Q: What does r2SCAN+D3 give for Be [P63/mmc]?
A: The bulk modulus is 130 GPa.
As measured, it has a bulk modulus of 120 GPa (298 K).

Q: What does BLYP give for rock-salt RbI [Fm-3m]?
A: The bulk modulus is 8 GPa.
Measurements on it find a bulk modulus of 11.1 GPa.

Q: What does revPBE+D3 give for pyrite-type platinum diarsenide?
A: The bulk modulus is 159 GPa.
As measured, it has a bulk modulus of 224 GPa (cubic pyrite, powder, synchrotron X-ray diffraction in diamond anvil cell).

Task: estimate the vdW-DF2 result for ETO (EuTiO3) [Pm-3m].
Answer: bulk modulus 165 GPa
When it is measured, the bulk modulus is 180.9 GPa (cubic perovskite, powder, 300 K, high-pressure x-ray diffraction).

Q: What does AM05 give for cuprous chromite (CuCrO2) [R-3m]?
A: The bulk modulus is 153 GPa.
Experiment gives CuCrO2 (R-3m) a bulk modulus of 156.7 GPa (powder, high-pressure X-ray diffraction).

Q: What does B3LYP give for mullite-type BiMn2O5?
A: The bulk modulus is 128 GPa.
Experiment gives it a bulk modulus of 138 GPa (synchrotron powder XRD in diamond anvil cell).

Task: estimate the optB86b-vdW, Reuss's bound, as under hydrostatic pressure result for CuAs2O4 [P42/mbc].
Answer: bulk modulus 31 GPa

Q: What does r2SCAN0 give for mercuric telluride (HgTe) [F-43m]?
A: The bulk modulus is 45 GPa.
Measurements on it find a bulk modulus of 47.59 GPa.

Q: What does r2SCAN+D3 give for δ3-molybdenum mononitride?
A: The bulk modulus is 369 GPa.
Experiment gives MoN (P63mc) a bulk modulus of 335 GPa (hexagonal delta, powder, synchrotron XRD in diamond-anvil cell).

Q: What does RPBE give for C15 ZrCr2 [Fd-3m]?
A: The bulk modulus is 171 GPa.
In experiments on it, the bulk modulus is 162 GPa (C15).

Task: estimate the MS2 result for nickel(II) orthosilicate (Ni2SiO4) [Fd-3m].
Answer: bulk modulus 225 GPa
Experimentally, it has a bulk modulus of 227 GPa (spinel, K' fixed at 4).

Task: estimate the LAK result for cubic perovskite strontium germanate.
Answer: bulk modulus 185 GPa
Experimentally, it has a bulk modulus of 203 GPa (powder, synchrotron X-ray diffraction at 22-55 GPa).

Task: estimate the HSEsol result for Re2P [Pnma].
Answer: bulk modulus 355 GPa
In the lab, Re2P (Pnma) shows a bulk modulus of 304 GPa (powder).

Task: estimate the optB88-vdW, Reuss's bound, as under hydrostatic pressure result for 1T-vanadium diselenide [P-3m1].
Answer: bulk modulus 33 GPa
In the lab, VSe2 (P-3m1) shows a bulk modulus of 46.5 GPa (1T trigonal, 300 K, high-pressure powder x-ray diffraction).

Task: estimate the PET-OMAD, Reuss's bound at 300 K, on a structure that the potential relaxed and DFT didn't result for B1 barium selenide.
Answer: bulk modulus 36 GPa
Measurements on it find a bulk modulus of 41.5 GPa.

Q: What does HSEsol give for spinel iron(II) chromite?
A: The bulk modulus is 210 GPa.
As measured, it has a bulk modulus of 203.3 GPa (chromite, spinel, single crystal, 298 K, adiabatic).

Task: estimate the LAK result for goslarite (ZnSO4·7H2O).
Answer: bulk modulus 29 GPa

Task: estimate the r2SCAN0 result for bismuth copper oxyselenide (BiCuOSe) [P4/nmm].
Answer: bulk modulus 93 GPa
As measured, it has a bulk modulus of 83 GPa (powder, synchrotron XRD in diamond anvil cell).

Task: estimate the vdW-DF3-opt2 result for 413 MAX phase AlTi4N3.
Answer: bulk modulus 207 GPa
When AlTi4N3 (P63/mmc) is measured, the bulk modulus is 185 GPa (sound velocities).

Q: What does r2SCAN+rVV10 give for CsTi3Bi5 [P6/mmm]?
A: The bulk modulus is 32 GPa.

Task: estimate the rev-vdW-DF2 result for hcp hafnium.
Answer: bulk modulus 113 GPa
When it is measured, the bulk modulus is 109 GPa (300 K).

Q: What does r2SCAN+D4, under hydrostatic pressure give for xenotime terbium orthophosphate?
A: The bulk modulus is 154 GPa.

Q: What does BLYP, under hydrostatic pressure give for GdFeO3 [Pnma]?
A: The bulk modulus is 153 GPa.
When GdFeO3 (Pnma) is measured, the bulk modulus is 182 GPa (GdFeO3-type perovskite, isothermal, from high-pressure compression).

Q: What does HSEsol give for AlB2-type titanium diboride [P6/mmm]?
A: The bulk modulus is 283 GPa.
As measured, it has a bulk modulus of 256 GPa (hexagonal, from single-crystal elastic constants).

Task: estimate the HSE06, Reuss's bound, as under hydrostatic pressure result for CsH2PO4 [P21/m].
Answer: bulk modulus 20 GPa

Q: What does revTPSS give for zinc-blende CuCl [F-43m]?
A: The bulk modulus is 54 GPa.
Experimentally, CuCl (F-43m) has a bulk modulus of 40 GPa (zincblende).

Q: What does PET-OMAD, Reuss's bound at 300 K, on a structure that the potential relaxed and DFT didn't give for NaCl-type lithium bromide?
A: The bulk modulus is 22 GPa.
When it is measured, the bulk modulus is 26.3 GPa (4.2 K).

Task: estimate the SCAN result for zinc-blende gallium antimonide [F-43m].
Answer: bulk modulus 55 GPa
Experimentally, GaSb (F-43m) has a bulk modulus of 57.92 GPa.

Task: estimate the PBE0 result for YAlO3 [Pnma].
Answer: bulk modulus 210 GPa
In the lab, it shows a bulk modulus of 192 GPa.

Q: What does r2SCAN+D3 give for natalyite (NaVSi2O6)?
A: The bulk modulus is 126 GPa.
In the lab, NaVSi2O6 (C2/c) shows a bulk modulus of 114.7 GPa (single crystal, single-crystal XRD in diamond-anvil cell to 11 GPa).

Q: What does BLYP, Reuss's bound, as under hydrostatic pressure give for dicalcium cuprate (Ca2CuO3) [Immm]?
A: The bulk modulus is 101 GPa.

Q: What does optB86b-vdW give for TiP-type molybdenum monocarbide?
A: The bulk modulus is 344 GPa.